Within r2SCAN, CrFe2P3 (space group P21/c) is found to have a calculated band gap of 0.0 eV.

Within r²SCAN+U+rVV10, MnF₃ (space group P2₁2₁2₁, orthorhombic) is found to have a volume of 12 Å³ per atom. Experimentally, MnF3 (C2/c) has a volume of 12.55 Å³/atom (diffraction).